Computed values

CdPb4Se5 in I-4m2 by PET-MAD-S 1.6 (machine-learned potential) => volume 37.1 Å^3/atom
monoclinic Mg3GeO4 in Cm by LDA => electron band mass 0.40 m₀
C11b NbSi2 in I4/mmm by PET-OMat-S (machine-learned potential) => volume 14.9 Å^3/atom; vs observed: NbSi2 (P6222): volume = 14.60 Å³/atom (diffraction)
trigonal TiSi3O8 in P3m1, +4.5% biaxial strain in the (10-10) plane by optB88-vdW (remark: doubtful) => electron band mass 5.37 m₀
rhombohedral Ga2PAs in R3m by B3LYP+D3(BJ)-ATM => calculated Eg 2.35 eV; vs observed: GaP0.5As0.5 (alloy, F-43m): band gap = 2.05 eV
monoclinic MoTiBi2O8 in C2 by PET-MAD-S 1.6 (machine-learned potential) => lowest zone-center optical phonon frequency (negative if imaginary) 25.65 cm-1
Ga2YN3 in Immm by r2SCAN (remark: doubtful) => hole effective mass (harmonic mean over directions) 0.629 m₀
trigonal Ge3SSeTe in P3m1, -0.75% biaxial strain in the (11-20) plane by PBE (remark: doubtful) => longest Se–X distance (X = first-shell neighbor) 3.101 Å
GaN in P63/mmc, at 3 GPa by rVV10 => cell parameter a 3.213 Å, c-axis length 6.559 Å, crystallographic density Dx 4.742 g/cm3, mean nearest-neighbor separation 1.855 Å, shortest N–X distance (X in the first shell) 1.855 Å, longest N–X distance (X = first-shell neighbor) 1.855 Å; vs observed: GaN (wurtzite, P63mc) at ambient pressure: density = 6.15 g/cm³
Sn4Se3STe4, sheet, +1% biaxial strain in its plane by HSE03 (remark: doubtful: the step to a band edge, which was taken from another method's bands, may not hold here) => calculated Eg 0.00 eV
rhombohedral MoSeTe in R3m by SevenNet-0+D3(BJ) (machine-learned potential) => E_f -0.51 eV atom⁻¹
V2WTiO8 in Pm by TPSS => density of states within about 0.4 eV of the Fermi energy 0.344 states/eV per atom, spin polarization ratio near the Fermi energy 72.29 %, largest local magnetic moment (spin contribution) 1.552 μB
tetragonal Al2AsSb in P-4m2 by MACE-MPA-0 (machine-learned potential) => lowest zone-center optical phonon frequency (negative if imaginary) 81.49 cm-1
rhombohedral Bi7Sb in R3m, +1% uniaxial strain along [0001] by r2SCAN => E_strained − E_unstrained 0.220 meV atom⁻¹, stress along the uniaxial loading direction (positive for tension) 0.215 GPa
orthorhombic Cu2CaBaO4 in Amm2, at 4 GPa by PET-OMAD-S (machine-learned potential) => volume 13.8 Å^3/atom
hexagonal FeSi in P63/mmc, started as wurtzite by PBEsol => volume 15.1 Å^3/atom